Simulation summary

compound; symmetry; case; measured; method; remark; result
SrTiO3 (strontium titanate); P4mm, No. 99; -; SrTiO3 (Pm-3m): volume 11.91 Å³/atom (diffraction); DFT (PBEsol); -; volume 11.8 Å³ per atom
scheelite-type HfSiO4; I41/a; -; HfSiO4 (I41/amd): highest zone-centre phonon 1022 cm⁻¹ (powder, Raman spectroscopy); SevenNet-0+D3(BJ) (machine-learned potential); without LO-TO splitting; highest zone-center phonon frequency 851 cm⁻¹
MgFe3Se4; P-4m2; spins ferromagnetic; -; rev-vdW-DF2; -; volume 20.3 Å³ per atom
Co12Ni8B6Sb3; Fm-3m, No. 225; -; -; DFT (PBE); -; volume 10.4 Å³ per atom
Nb2Cr2CN; P4mm, No. 99; ε_biax = -2.25% in the (001) plane, all other strains zero; -; DFT (LDA); -; theoretical band gap 0.00 eV
Ba2ZrPbO6; P4/mmm, No. 123; uniaxially strained by +1% along [001]; -; DFT (r2SCAN); -; "energy relative to the unstrained cell 1.097 meV/atom; uniaxial stress, positive in tension 2.270 GPa"
CaTiGa4; P6/mmm, No. 191; -; -; PET-OMat-S (machine-learned potential); without LO-TO splitting; highest zone-center phonon frequency 222 cm⁻¹
MgHgS2; P-4m2, No. 115; -; -; DFT (PBEsol); -; mean electron effective mass 0.15 electron masses
GeSi2N4; Pm, No. 6; (100) plane strained biaxially by -1.6%; -; PET-OMat-S+D3(BJ) (machine-learned potential); -; "energy relative to the unstrained cell 7.365 meV/atom; mean in-plane stress, positive in tension -6.794 GPa"
HfZr3S2Se6; Pm; -3% uniaxial strain along [010]; -; PBE+D3(BJ); -; "lattice constant a 6.446 Å; lattice constant b 3.596 Å; lattice constant c 12.03 Å; density 5.895 g/cm³; mean distance to the nearest neighbour 2.604 Å; shortest distance from Hf to its first shell of neighbours 2.521 Å"
HfTiB2; Pmc21; -4.5% biaxial strain in the (001) plane, other dimensions held; -; DFT (PBEsol); -; "density of states within about 0.2 eV of the Fermi level 0.500 states/eV per atom; energy relative to the unstrained cell 85.75 meV/atom; mean in-plane stress, positive in tension -28.93 GPa"
In2MoO6; P42/mnm, No. 136; -; -; CHGNet 0.3.0 (machine-learned potential); -; "elastic constant C44 36.83 GPa; Poisson's ratio (Hill average) 0.355; longitudinal speed of sound in a polycrystal 5.545 km/s; transverse speed of sound in a polycrystal 2.625 km/s; elastic Debye temperature 375.7 K"
Nb2Se5; Pmmn, No. 59; -; -; DFT (LDA); doubtful: it includes the strain energy of another functional's geometry; formation energy -0.39 eV per atom
CdI2-type platinum diselenide; -; +0.75% shear deformation between [1-100] and [0001]; -; DFT (LDA); -; density of states within about 0.2 eV of the Fermi level 0.260 states/eV per atom
B6N5As; R32, No. 155; -; -; rev-vdW-DF2; -; "lattice constant a 4.623 Å; lattice constant c 19.79 Å; density 2.853 g/cm³; mean distance to the nearest neighbour 1.514 Å; shortest distance from As to its first shell of neighbours 1.821 Å; longest distance from As to its first shell of neighbours 1.821 Å"
LiAlO2 (lithium aluminate); R3m, No. 160; -; LiAlO2 (P41212): formation enthalpy -1190 kJ/mol (298 K, Kubaschewski's thermochemical tables); SevenNet-0 (machine-learned potential); -; formation energy -2.66 eV per atom
MgCdSSe; R3m, No. 160; uniaxially strained by +1.5% along [11-20]; -; DFT (PBEsol); -; "lattice constant c 20.21 Å; density 4.039 g/cm³; mean distance to the nearest neighbour 2.495 Å; shortest distance from S to its first shell of neighbours 2.441 Å; longest distance from S to its first shell of neighbours 2.548 Å; mean transverse strain -0.552 %"
HfWTiO6; Imm2, No. 44; -; -; MACE-MPA-0 (machine-learned potential); -; volume 10.4 Å³ per atom
Sn2STe; P4/mmm, No. 123; P = 2 GPa; -; DFT (PBE); -; volume 28.0 Å³ per atom
Li2SbPO6; R-3; -; -; DFT (PBEsol); -; bulk modulus 179 GPa
NaCl-type lithium iodide; -; (001) plane strained biaxially by -3%; unstrained LiI (Fm-3m): density 4.06 g/cm³ (298 K); DFT (PBEsol); -; "density 4.510 g/cm³; mean distance to the nearest neighbour 2.863 Å; shortest distance from Li to its first shell of neighbours 2.863 Å; longest distance from Li to its first shell of neighbours 3.006 Å; strain normal to the (001) plane 1.872 %"
Mg2HfGeO6; R3, No. 146; -; -; DFT (PBE); -; "density 6.096 g/cm³; mean distance to the nearest neighbour 1.970 Å; lattice constant a 5.187 Å; lattice constant c 13.88 Å; mean distance from the Hf site to its 6 nearest neighbours 2.104 Å"
sidorenkite (Na3MnCPO7); -; uniaxial strain ∥ [001]: +2%, transverse dimensions constant; -; PBE+U; -; net magnetic moment 0.38 μB per atom
CuPt-type InGaAs2; -; (0001) plane strained biaxially by -2%; -; DFT (PBEsol); -; lowest optical phonon at the zone centre (negative if imaginary) 45.17 cm⁻¹